Simulation summary

crystal, space group, case, theory, remark, result, experimental value
Pt1 Si2, No. 225, -, HSE12+SOC, -, lowest optical phonon at the zone centre (negative if imaginary) 268.9 cm⁻¹, -
K1 Lu1 O2, No. 160, -, PET-OMat-S (machine-learned potential), -, bulk modulus 83 GPa, -
Ag1 Cd1 Cu1 S4 Sn1, No. 82, -, PBEsol, -, volume 22.2 Å³/atom, -
Ge1 Hg1 Ru3 Si1, No. 139, -, HSE06, -, calculated band gap 0.00 eV, -
Ce3 Ni2 O6, No. 139, -, PBEsol, -, density 7.746 g/cm³; mean distance to the nearest neighbour 2.121 Å; lattice constant a 3.854 Å; lattice constant c 18.29 Å; mean distance from the Ce site to its first shell of neighbours 2.401 Å, -
Co4ZrTaSi4, Cmmm, -1.6% biaxial strain in the (001) plane, r2SCAN, -, "density of states within about 0.2 eV of the Fermi level 0.403 states/eV per atom; energy relative to the unstrained cell 10.09 meV/atom; mean in-plane stress, positive in tension -8.024 GPa", -
In1 Sb1, No. 141, -, HSEsol, doubtful: it relaxed to a cell whose proportions differ from the given one's by over 8%, calculated band gap 0.00 eV, "In1 Sb1 (sphalerite, F-43m): band gap 0.18 eV (at Γ)"
Hf2GaSi3, R-3m, -, PBEsol, -, "resistivity times mean free path, ρλ (in the basal plane) 10.20 10⁻¹⁶ Ω m²; resistivity times mean free path, ρλ (along c) 13.45 10⁻¹⁶ Ω m²; Poisson's ratio (Hill average) 0.421; longitudinal speed of sound in a polycrystal 4.223 km/s; transverse speed of sound in a polycrystal 1.563 km/s; elastic Debye temperature 212.3 K", -
NbPO5, P4/nmm, -, HSE06+BSE, -, binding energy of the lowest direct exciton 1.244 eV; energy of the lowest bright exciton 4.637 eV; refractive index at 589 nm with excitons 2.024, -
Pb4Se2STe, Pm, -, PBEsol, -, volume 35.3 Å³/atom, -
Be3 Cd1 S3 Se1, No. 25, "[100] axis strained by +3%, remaining dimensions unchanged", r2SCAN, -, lowest optical phonon at the zone centre (negative if imaginary) 69.27 cm⁻¹, -
S3 Se3 Sn2 Ti1, No. 156, -, HSE06+D3(BJ), without LO-TO splitting, top optical phonon 360 cm-1, -
KNbO3, Amm2, +1.2% biaxial strain in the (001) plane, WC, -, volume 13.1 Å³/atom, unstrained KNbO3 (Amm2): volume 12.94 Å³/atom (diffraction)
Ca2 S1 Se2 Sr1, No. 71, -, r²SCAN+D3(BJ), -, mean electronic relative permittivity 4.807; long-wavelength refractive index (mean over directions) 2.193, -
ordered Zr0.5Ti0.5NbN, No. 6, constrained to the ZrTiMo2N2 lattice, HSE06, -, density of states within about 0.2 eV of the Fermi level 0.240 states/eV per atom, -
O12 Ti6 W1, No. 148, -, HSEsol, -, volume 10.1 Å³/atom, -
Zn3STe2, Imm2, -, BEEF-vdW, without LO-TO splitting, top optical phonon 276 cm-1, -
BaCu2GeS4, P3121, +0.8% biaxial strain in the (0001) plane, revPBE0, -, calculated band gap 3.18 eV, unstrained BaCu2GeS4 (P3121): band gap 2.47 eV (powder)
Co1 Ni1 Pt2, No. 2, -, r2SCAN, -, net moment 0.85 μB/atom, -
ordered HfTeSe2.5S1.5, No. 1, -, r²SCAN+D3(BJ), -, density 5.964 g/cm³; mean distance to the nearest neighbour 2.620 Å; lattice constant a 7.164 Å; lattice constant b 7.212 Å; lattice constant c 7.553 Å; mean distance from Se to its 3 nearest neighbours 2.732 Å, -
Al1 Mo7, No. 123, -, PBEsol, -, volume 15.2 Å³/atom, -
F6 Sn1 Sr1, No. 148, -, r²SCAN+SOC, -, volume 13.2 Å³/atom, -
ordered K0.5Na0.5NbO3, No. 6, "biaxial ε∥ = -1.5%, (001) plane", HSE06, -, calculated smallest direct gap 4.325 eV, -
ordered Al0.2Ga0.8P0.8Sb0.2, No. 160, -, PBEsol, doubtful, lattice thermal conductivity along the c axis at 300 K 10.51 W/(m K), -